orthorhombic Be1 Cd2 Mg2 Se5 in Imm2
functional: hybrid DFT (HSE06)
bulk modulus B_0: 53 GPa

tetragonal Pt2 Si1 Sn1 Ti2 in P4̄m2
functional: PET-OMAD-S (machine-learned potential)
bulk modulus B_0: 156 GPa

cubic Po1 S3 Sr4 in Pm3̄m
functional: optB88-vdW
bulk modulus B_0: 44 GPa

tetragonal Ba1 N1 Ni2 Si2 in I4/mmm
functional: MACE-MPA-0 (machine-learned potential)
bulk modulus B_0: 96 GPa

hexagonal Ge1 Ni6 Si2 in P6̄2m
functional: DFT-PBEsol
bulk modulus B_0: 208 GPa

tetragonal Al3 Ca1 Fe2 in P4/mmm
functional: hybrid DFT (HSE06)
bulk modulus B_0: 75 GPa

Li5InO4 in C2/m
functional: MACE-MPA-0+D3(BJ) (machine-learned potential)
bulk modulus B_0: 87 GPa

cubic Au1 Ni4 Ti1 in F4̄3m
functional: DFT-PBEsol
bulk modulus B_0: 216 GPa

γ-MgH2 in Pbcn, started as Pbcn
functional: PET-OMAD-S (machine-learned potential)
bulk modulus B_0: 50 GPa
experiment: bulk modulus = 44 GPa (295 K)

triclinic Al2 Ca1 Cd2 Se6 in P1
functional: PET-OMAD-S (machine-learned potential)
bulk modulus B_0: 31 GPa

tetragonal Fe1 Ir1 Rh1 W1 in I4̄m2
functional: DFT-PBEsol
bulk modulus B_0: 298 GPa

monoclinic As2 B1 In3 N2 in Cm
functional: PET-MAD-S 1.6 (machine-learned potential)
bulk modulus B_0: 89 GPa

MgY4Ga3 in P4/mmm
functional: DFT-PBEsol
bulk modulus B_0: 64 GPa

monoclinic Ag1 N1 Sr6 in C2/m
functional: DFT-PBEsol
bulk modulus B_0: 19 GPa

monoclinic Al1 Ga2 P2 Sb1 in Cm
functional: DFT (LDA)
bulk modulus B_0: 78 GPa

VRuCoSi3 in R3m
functional: DFT-PBEsol
bulk modulus B_0: 190 GPa

tetragonal Ge3 Si6 Sn1 in I4̄m2
functional: DFT-PBEsol
bulk modulus B_0: 79 GPa

cubic Cu1 Pt6 Sb1 in Fm3̄m
functional: SG4
bulk modulus B_0: 246 GPa

hexagonal Au2 Ni3 Y1 in P6/mmm
functional: DFT-PBEsol
bulk modulus B_0: 159 GPa

AgSr2LaSe4 in P2/m
functional: hybrid DFT (HSE06)
bulk modulus B_0: 48 GPa

Ti4Co2Al3Ga3 in I4/mmm
functional: DFT-PBEsol
bulk modulus B_0: 140 GPa

orthorhombic As2 B3 In1 Sb2 in Amm2
functional: MACE-MPA-0 (machine-learned potential)
bulk modulus B_0: 77 GPa

rhombohedral O3 Sc2 in R3̄
functional: PET-OMAD-S (machine-learned potential)
bulk modulus B_0: 144 GPa
experiment: O3 Sc2 (Ia-3): bulk modulus = 198 GPa (single crystal, equation of state)

tetragonal Cd1 Hg1 Mg2 Se4 in I4̄2m
functional: PET-OMat-S (machine-learned potential)
bulk modulus B_0: 44 GPa

rhombohedral Ga1 In1 N4 Y2 in R3m
functional: PET-MAD-S 1.6 (machine-learned potential)
bulk modulus B_0: 125 GPa

tetragonal N2 Nb1 Ti2 W1 in P4mm
functional: PET-MAD-S 1.6 (machine-learned potential)
bulk modulus B_0: 197 GPa

tetragonal Ge1 Ru5 Si4 in P4/mmm
functional: SevenNet-l3i5 (machine-learned potential)
bulk modulus B_0: 260 GPa

tetragonal Ba1 Ir1 Rh1 Sn2 in I4̄m2
functional: DFT-PBEsol
bulk modulus B_0: 78 GPa

orthorhombic C1 Si11 in Pmm2
functional: DFT-PBEsol
bulk modulus B_0: 101 GPa

YRu2GeAs in I4mm
functional: DFT-PBEsol
bulk modulus B_0: 156 GPa

rhombohedral Bi1 Ca2 I1 O6 in R3
functional: LC-ωPBE
bulk modulus B_0: 65 GPa

monoclinic Al1 Ga3 S2 Se2 in Pm
functional: PET-OMat-S+D3(BJ) (machine-learned potential)
bulk modulus B_0: 32 GPa